Computed values

With DFT-PBE, we obtain for CdZn3O4 (P3m1) a computed bandgap energy of 0.21 eV. In the lab, CdZn3O4 (alloy, P63mc) shows a band gap of 2.46 eV (film, near-band-edge luminescence).